DFT results

As₃AuTh₄ (Cmcm) was studied in r2SCAN+rVV10, where its density equals 10.44 g/cm3, its decomposition energy (negative if stable) equals 25 meV/atom, its cohesion energy equals 6.14 eV/atom and its N(E_F) equals 0.85 per eV per atom. Experimentally, Ca3N2 (α, anti-bixbyite, Ia-3) has a band gap of 1.55 eV. calcium nitride (I4/m) was studied in r²SCAN, where its calculated band gap equals 0.42 eV. As measured, LaNbO4 (monoclinic, C2/c) has a density of 5.906 g/cm³ (powder, X-ray density, XRD unit cell). lanthanum niobate (P3₁21) was studied in r²SCAN, where its density equals 4.23 g/cm3 and its cohesion energy equals 6.84 eV/atom. Experiment gives CuI (F-43m) a volume of 29.08 Å³/atom (diffraction). Within r2SCAN+rVV10, CuI (P21/m) is found to have a mean atomic volume of 26.3 Å^3/atom. Ni₄P₃Ti₂ (P2₁/m) was studied in r2SCAN+rVV10, where its density equals 6.61 g/cm3, its decomposition energy (negative if stable) equals -1 meV/atom, its cohesion energy equals 5.41 eV/atom and its N(E_F) equals 0.54 per eV per atom. Within r2SCAN+rVV10, MoO₅Si (Pnma) is found to have a mean atomic volume of 12.8 Å^3/atom. H₄₈K₁₆LiMn₇V₈ (R3m) was studied in r2SCAN+rVV10, where its density equals 2.40 g/cm3, its decomposition energy (negative if stable) equals 13 meV/atom, its cohesion energy equals 2.67 eV/atom and its N(E_F) equals 0.02 per eV per atom. the Ge₂Mg₃Mn₂Te₇ (112̄0) surface (P3m1) was studied in r²SCAN, where its VBM depth below vacuum equals 5.11 eV. Al₃LaTe₆ (I222) was studied in r2SCAN+rVV10, where its ΔE_f equals -0.85 eV/atom. Within r²SCAN, B₇BrNi₃O₁₃ (F4̄3c) is found to have a ΔE_f of -2.19 eV/atom. As₂CdRbTi (Pbcm) was studied in r²SCAN, where its ΔE_f equals -0.65 eV/atom. Within r²SCAN, BaHgKSb (P4/nmm) is found to have a compression modulus of 19 GPa. Within r2SCAN+rVV10, Ag₂BiGeO₅ (P1̄) is found to have a maximum local moment m_max of 0.41 μ_B, a J_s of 0.00 T and an energy change from FM to the most stable non-FM ordering of -8 meV per magnetic atom. CoF₆Mn (C2/c) was studied in HSE06, where its HSE06 mean altermagnetic band splitting equals 0.052 eV. Within r²SCAN, Ga₂InMnTi₄ (Pmmm) is found to have a net magnetic moment μ of 0.00 μ_B/atom. Mg₂N₈NiTi₅ (R3̄m) was studied in r²SCAN, where its density equals 4.98 g/cm3, its decomposition energy (negative if stable) equals 41 meV/atom, its cohesion energy equals 5.85 eV/atom and its N(E_F) equals 0.22 per eV per atom. Within r2SCAN+U, Mg7Mo2O10 (C2/m) is found to have an elastic shear modulus of 72 GPa and a modulus of elasticity in tension of 184 GPa. Within PBEsol+DMFT at 600 K with a fixed double counting, Fe₂SbTi (Fm3̄m) (double counting: fixed, bands: pbesol, kelvin: 600) is found to have a percentage of magnetic-ion-derived states at the poorer edge of the DMFT gap E_g, reported as 0 if E_g is zero or set by a wide band of 0.00 %. Within HSE06+D3, MnSb2Se5 (P21/m) is found to have a mean atomic volume of 25.0 Å^3/atom. Within r²SCAN, B₃PtZr₃ (C2/c) (spin-paired calculation) is found to have a mean atomic volume of 13.8 Å^3/atom. Within r2SCAN+rVV10, Cu₂Se₅Ta₂ (Cmcm) is found to have a ΔE_f of -0.58 eV/atom. Experimentally, OsB2 (Pmmn) has a volume of 9.14 Å³/atom (diffraction). RuB2-type osmium diboride was studied in r²SCAN, where its mean atomic volume equals 9.2 Å^3/atom. Al₃HfSi (P4₂/nmc) was studied in r²SCAN, where its ΔE_f equals -0.33 eV/atom. In the lab, As2Te3 (C2/m) shows a formation enthalpy of -37.656 kJ/mol, or -0.078056 eV/atom (298.15 K). alpha-arsenic telluride was studied in HSE06, where its ΔE_f equals 0.01 eV/atom. Ca₅O₁₃V₃ (P6₃/m) was studied in r²SCAN, where its density equals 3.21 g/cm3, its decomposition energy (negative if stable) equals 9 meV/atom and its cohesion energy equals 5.94 eV/atom. Fe₈MgNb₃ (P3m1) (double counting: fixed, bands: pbesol, kelvin: 600) was studied in PBEsol+DMFT at 600 K with a fixed double counting, paramagnetic, where its DMFT-calculated electronic gap of the paramagnet equals 0.0 eV, its DMFT mass enhancement equals 2.12, its linear specific-heat coefficient γ (DMFT, per f.u.) equals 117.3 mJ/(mol K²), its maximum persistent local magnetic moment along one axis in the paramagnetic state (DMFT) equals 0.96 μ_B and its maximum DMFT instantaneous local moment √⟨m_z²⟩ equals 2.03 μ_B. Within r2SCAN+rVV10, La₃S₆Sc (Pmc2₁) (spin-paired calculation) is found to have a density of 4.68 g/cm3 and a cohesion energy of 5.99 eV/atom. Sb2SiSe7 (P1) was studied in r2SCAN+rVV10, where its E_exfol equals 16.9 meV Å⁻². Within PBEsol, Al₂B₆Cr₄NiTc₂ (Cmmm) is found to have a density of 6.83 g/cm3, a decomposition energy (negative if stable) of 14 meV/atom and a N(E_F) of 0.62 per eV per atom. Within r2SCANh, Li₂₂Mg₅Mn₄N₁₈ (P1) is found to have a mean atomic volume of 9.8 Å^3/atom. Ga2IrO5 (P21/c) was studied in r²SCAN, where its density equals 8.56 g/cm3, its decomposition energy (negative if stable) equals 41 meV/atom, its cohesion energy equals 5.00 eV/atom and its N(E_F) equals 0.21 per eV per atom. Within r²SCAN, Sc16RuGa6Al9 (Fm-3m) is found to have a mean atomic volume of 18.7 Å^3/atom.